r²SCAN+rVV10 gives monoclinic Sr6Te3SeS2 (space group C2/m) (at 300 K) a lattice thermal conductivity (κ_l) along [100] of 4.4 W/mK, a b-axis lattice thermal conductivity of 4.0 W/mK and a lattice part of the thermal conductivity along c of 4.9 W/mK.
DFT-r2SCAN predicts that aluminium cyclohexaphosphate (AlP3O9) (at 600 K) has a κ_L of 2.0 W/mK, a k_L (no isotope scattering) of 2.0 W/mK, a lattice contribution to the thermal conductivity with 100 nm grains of 1.7 W/mK, a lattice contribution to the thermal diffusivity of 0.80 mm²/s, an isochoric volumetric heat capacity of 2.44 MJ/(m³ K) and a heat-capacity-weighted anharmonic linewidth-to-frequency ratio in percent of 4.1.
r²SCAN+U gives MnCO3 (space group P2/c) (at 600 K) a lattice thermal conductivity (κ_l) along [100] of 2.3 W/mK, a b-axis lattice thermal conductivity of 2.1 W/mK and a lattice part of the thermal conductivity along c of 2.1 W/mK.
DFT-r2SCAN gives tetragonal cadmium diphosphide (at 300 K) a lattice thermal conductivity (κ_l) along [100] of 8.8 W/mK, a b-axis lattice thermal conductivity of 8.8 W/mK and a lattice part of the thermal conductivity along c of 7.3 W/mK. Measurements on it find a thermal conductivity of 15 W/(m K) (single crystal, 300 K).
r²SCAN+rVV10 predicts that HgCd4Se5 (space group R3m) (at 300 K) has a κ_L of 1.4 W/mK, a k_L (no isotope scattering) of 1.4 W/mK, a lattice contribution to the thermal conductivity with 100 nm grains of 1.1 W/mK, a lattice contribution to the thermal diffusivity of 0.98 mm²/s, an isochoric volumetric heat capacity of 1.40 MJ/(m³ K) and a heat-capacity-weighted anharmonic linewidth-to-frequency ratio in percent of 4.7.
r²SCAN+rVV10 predicts that orthorhombic Ba2GeSe4 (space group Ama2) (at 300 K) has a lattice thermal conductivity (κ_l) along [100] of 0.54 W/mK, a b-axis lattice thermal conductivity of 0.50 W/mK and a lattice part of the thermal conductivity along c of 0.56 W/mK.
DFT-r2SCAN gives CaMgSn (space group P-62m) (at 300 K) a lattice thermal conductivity (κ_l) along [100] of 3.2 W/mK, a b-axis lattice thermal conductivity of 3.2 W/mK and a lattice part of the thermal conductivity along c of 3.8 W/mK.
DFT-r2SCAN predicts that orthorhombic SrCa2S3 (space group Immm) (at 600 K) has a κ_L of 4.3 W/mK, a k_L (no isotope scattering) of 4.4 W/mK, a lattice contribution to the thermal conductivity with 100 nm grains of 3.0 W/mK, a lattice contribution to the thermal diffusivity of 2.6 mm²/s, an isochoric volumetric heat capacity of 1.65 MJ/(m³ K) and a heat-capacity-weighted anharmonic linewidth-to-frequency ratio in percent of 2.6.
DFT-r2SCAN predicts that monoclinic Y2Ti4O11 (space group C2/c) (at 300 K) has a κ_L of 2.5 W/mK, a k_L (no isotope scattering) of 2.5 W/mK, a lattice contribution to the thermal conductivity with 100 nm grains of 2.2 W/mK, a lattice contribution to the thermal diffusivity of 0.93 mm²/s, an isochoric volumetric heat capacity of 2.65 MJ/(m³ K) and a heat-capacity-weighted anharmonic linewidth-to-frequency ratio in percent of 3.2.
r²SCAN+U gives orthorhombic MgFeGeO4 (space group Imma) (at 600 K) a κ_L of 9.4 W/mK, a k_L (no isotope scattering) of 9.5 W/mK, a lattice contribution to the thermal conductivity with 100 nm grains of 6.4 W/mK, a lattice contribution to the thermal diffusivity of 2.6 mm²/s, an isochoric volumetric heat capacity of 3.67 MJ/(m³ K) and a heat-capacity-weighted anharmonic linewidth-to-frequency ratio in percent of 3.0.
DFT-r2SCAN predicts that orthorhombic dicalcium lead tetraoxide (space group Pbam) (at 600 K) has a κ_L of 3.8 W/mK, a k_L (no isotope scattering) of 3.8 W/mK, a lattice contribution to the thermal conductivity with 100 nm grains of 3.0 W/mK, a lattice contribution to the thermal diffusivity of 1.3 mm²/s, an isochoric volumetric heat capacity of 2.85 MJ/(m³ K) and a heat-capacity-weighted anharmonic linewidth-to-frequency ratio in percent of 4.4.
r²SCAN+rVV10 predicts that rhombohedral SrCaSeS (space group R3m) (at 600 K) has a κ_L of 3.4 W/mK, a k_L (no isotope scattering) of 3.5 W/mK, a lattice contribution to the thermal conductivity with 100 nm grains of 2.7 W/mK, a lattice contribution to the thermal diffusivity of 2.2 mm²/s, an isochoric volumetric heat capacity of 1.54 MJ/(m³ K) and a heat-capacity-weighted anharmonic linewidth-to-frequency ratio in percent of 2.3.